How well do first-principles methods describe (C4H3O2N2F)(C2H3OF3) (P21)?

Volume
- measured: 10.18 Å³/atom (150 K, diffraction)
- calculated, r2SCAN+rVV10: 9.59 Å³/atom